## Mo6AlSn [Pm-3, no. 200]
DFT (PBE) results
volume: 16.1 Å3/atom

## Ba2Zr2N3F3 [P4mm, no. 99], -1.5% (001) biaxial strain
DFT (PBE) results
cell length a: 4.245 Å
unit-cell parameter c: 9.612 Å
mass density: 5.331 g cm⁻³
⟨dNN⟩: 2.247 Å
smallest first-neighbour distance of nitrogen: 1.920 Å
d_max from N to its first coordination shell: 2.156 Å

## LaY4N5 [R-3m, no. 166]
r2SCAN meta-GGA results
remark: without LO-TO splitting
highest-frequency Γ mode without LO–TO splitting: 555 1/cm

## YNi2Si2 [I4/mmm, no. 139]
PET-MAD-S 1.6 (machine-learned potential) results
volume: 14.8 Å3/atom
lab value: volume 14.97 Å³/atom (diffraction)

## AgBiV4O12 [P-1, no. 2]
DFT (PBE) results
volume: 15.7 Å3/atom

## Cd10SSe9 [Cm]
Stillinger-Weber (force field) results
lowest zone-center optical phonon frequency (negative if imaginary): 41.75 1/cm

## θ-Al2O3 [C2/m], +1.6% biaxial strain in the (001) plane, other dimensions held
DFT-LDA results
orientationally averaged effective hole mass (harmonic average): 4.516 m₀

## Eu2Ni7In16 [Cmmm, no. 65]
PBE+U results
volume: 21.1 Å3/atom

## SbCrF7 [P21/m]
r2SCAN meta-GGA results
net spin moment: 0.00 μB/atom

## GaAlNP [P3m1, no. 156], -3% (10-10) biaxial strain
DFT (PBEsol) results
unit-cell parameter c: 5.642 Å
mass density: 3.944 g cm⁻³
⟨dNN⟩: 2.004 Å
smallest first-neighbour distance of aluminum: 1.860 Å
d_max from Al to its first coordination shell: 1.860 Å
strain along the (10-10) plane normal: 2.731 %

## Ga4ScAlN6 [Cm, no. 8], -1.2% [001] uniaxial strain
DFT (PBE) results
volume: 12.0 Å3/atom

## In2AlGaO6 [R3, no. 146]
DFT (PBEsol) results
orientationally averaged effective hole mass (harmonic average): 1.653 m₀

## BaSrZr2O6 [P4/mmm, no. 123], +0.75% (001) biaxial strain
HSE06@PBE results
calculated direct band gap: 5.386 eV

## Nb3AsP2 [Cm, no. 8], Cm configuration, 42% heteroatomic pairs
DFT (PBE) results
DOS near EF (about ±0.4 eV): 0.289 states/eV per atom
ΔE relative to the Cm ordered structure (25% unlike pairs): 4.143 meV/atom

## Hg2ClI [I4mm, no. 107]
r²SCAN+D3(BJ) results
volume: 32.0 Å3/atom

## Nb5CN4 [R-3m]
r²SCAN+D3(BJ) results
enthalpy of formation: -1.09 eV/atom